Heusler Co2MnSb by DFT-r2SCAN -> maximum on-site magnetic moment 3.60 μ_B, volume magnetization μ_0M 1.31 T, Fermi-level spin polarization magnitude 100 %, ferromagnetic stabilization energy relative to the lowest competing magnetic order 210 meV per magnetic atom
PuIr3B2 (P6/mmm) by DFT-r2SCAN -> maximum on-site magnetic moment 4.93 μ_B, volume magnetization μ_0M 0.00 T, Fermi-level spin polarization magnitude 0.00 %, ferromagnetic stabilization energy relative to the lowest competing magnetic order -9 meV per magnetic atom
Be15CrO16 (Cm) by DFT-r2SCAN (remark: the magnetic order is undecided) -> maximum on-site magnetic moment 2.93 μ_B, volume magnetization μ_0M 0.20 T, ferromagnetic stabilization energy relative to the lowest competing magnetic order -1 meV per magnetic atom
TiV4W (C2/m) by DFT-r2SCAN -> maximum on-site magnetic moment 1.30 μ_B, volume magnetization μ_0M 0.00 T, Fermi-level spin polarization magnitude 0.00 %, ferromagnetic stabilization energy relative to the lowest competing magnetic order -45 meV per magnetic atom
ScTiSn (P4/nmm) by DFT-r2SCAN -> maximum on-site magnetic moment 0.81 μ_B, volume magnetization μ_0M 0.00 T, Fermi-level spin polarization magnitude 0.00 %, ferromagnetic stabilization energy relative to the lowest competing magnetic order -4 meV per magnetic atom
Ti47In16Sn (Cm) by DFT-r2SCAN (remark: the magnetic order is undecided) -> maximum on-site magnetic moment 1.03 μ_B, volume magnetization μ_0M 0.02 T, Fermi-level spin polarization magnitude 4 %
Y4CoCu3 (Pm) by DFT-r2SCAN -> maximum on-site magnetic moment 1.23 μ_B, volume magnetization μ_0M 0.00 T, Fermi-level spin polarization magnitude 0.00 %, ferromagnetic stabilization energy relative to the lowest competing magnetic order -20 meV per magnetic atom
Li15Nb16O48 (R3) by DFT-r2SCAN -> maximum on-site magnetic moment 0.08 μ_B, volume magnetization μ_0M 0.01 T, Fermi-level spin polarization magnitude 79 %, ferromagnetic stabilization energy relative to the lowest competing magnetic order 5 meV per magnetic atom
TiVCu (P4/nmm) by DFT-r2SCAN -> maximum on-site magnetic moment 1.09 μ_B, volume magnetization μ_0M 0.00 T, Fermi-level spin polarization magnitude 0.00 %, ferromagnetic stabilization energy relative to the lowest competing magnetic order -16 meV per magnetic atom
La2Mn6Rh7SbO24 (P-1) by DFT-HSE06 (remark: the magnetic order is undecided) -> maximum on-site magnetic moment 4.08 μ_B, volume magnetization μ_0M 0.16 T
MoOsZn4 (F-43m) by DFT-r2SCAN -> maximum on-site magnetic moment 0.62 μ_B, volume magnetization μ_0M 0.00 T, Fermi-level spin polarization magnitude 0.00 %, ferromagnetic stabilization energy relative to the lowest competing magnetic order -6 meV per magnetic atom
PuPd7 (Fm-3m) by DFT-r2SCAN -> maximum on-site magnetic moment 4.29 μ_B, volume magnetization μ_0M 0.00 T, Fermi-level spin polarization magnitude 0.00 %, ferromagnetic stabilization energy relative to the lowest competing magnetic order -244 meV per magnetic atom
grattarolaite (Fe3O3(PO4)) by r2SCAN+U -> maximum on-site magnetic moment 3.85 μ_B, volume magnetization μ_0M 0.00 T, ferromagnetic stabilization energy relative to the lowest competing magnetic order -171 meV per magnetic atom [experiment: ordered moment 4.3 μB (rhombohedral, non-centrosymmetric, powder, for Fe)]
Ba2GdMoO6 (I4/m) by DFT-r2SCAN -> maximum on-site magnetic moment 6.85 μ_B, volume magnetization μ_0M 0.62 T, ferromagnetic stabilization energy relative to the lowest competing magnetic order 12 meV per magnetic atom
NdZrSb (I4/mmm) by r2SCAN+rVV10 (remark: 4f moments left out; the magnetic order is undecided) -> maximum on-site magnetic moment 0.14 μ_B, volume magnetization μ_0M 0.06 T, Fermi-level spin polarization magnitude 24 %
Magnéli phase V8O15 by r2SCAN+U -> maximum on-site magnetic moment 1.35 μ_B, volume magnetization μ_0M 0.50 T, Fermi-level spin polarization magnitude 100 %, ferromagnetic stabilization energy relative to the lowest competing magnetic order 7 meV per magnetic atom